Calculated properties

When Ga2B3N3P2 in Cm is calculated with DFT (PBE), the cell volume per atom is 10 Å³ per atom.

When Ba2LaIrO6 in Fm-3m is calculated with MACE-MPA-0 (machine-learned potential), the cell volume per atom is 16 Å³ per atom.

We ran HSE06@PBE on a sheet of Sn2PtS2Se4 (+0.8% biaxial strain in its plane) and found that its calculated smallest direct gap is 1.936 eV.

We ran HSE06 hybrid DFT on CuAu-type InGaP2 and found that its calculated E_gap is 1.6 eV. Experiment gives Ga0.5In0.5P (alloy, F-43m) a band gap of 1.92 eV (298 K, totally disordered alloy, near 1:1 Ga:In).

We ran r2SCAN meta-GGA on Pb2HfTiO6 in P4mm and found that its calculated smallest direct gap is 3.293 eV.

We ran DFT (PBEsol) on ZrTaN2 in P-3m1 (cell parameters taken from ZrMoN2) and found that its calculated E_gap is 0.0 eV.

We ran PET-MAD-S 1.6 (machine-learned potential) on antifluorite K2SnCl6 (biaxially strained by +1.5% in the (001) plane) (remark: without LO-TO splitting) and found that its highest optical phonon frequency at Γ is 314 cm^-1. Measurements on unstrained K2SnCl6 (Fm-3m) find a highest zone-centre phonon of 322 cm⁻¹ (powder, Raman spectroscopy).

We ran PET-MAD-S 1.6 (machine-learned potential) on B4 MgO (cell parameters taken from ZnO) and found that its c44 is 50.97 GPa, its polycrystalline Poisson's ratio ν (Hill average) is 0.317, its polycrystalline P-wave velocity is 8.255 km s⁻¹, its speed of sound (shear waves, polycrystal) is 4.276 km s⁻¹ and its Debye temperature from elastic constants is 625.9 K. Experimentally, unstrained MgO (Fm-3m) has a transverse speed of sound of 6.05 km/s (Voigt-Reuss-Hill average of measured elastic constants) and a Debye temperature of 942 K (from elastic constants, from Voigt-Reuss-Hill speeds of measured elastic constants). Experimentally, unstrained MgO (cubic, Fm-3m) has a Poisson's ratio of 0.175 (293 K, polycrystal average from single-crystal data). Experimentally, unstrained MgO (rock salt, Fm-3m) has a longitudinal speed of sound of 9.708 km/s (298 K, Hill average of single-crystal elastic constants, ultrasonic pulse).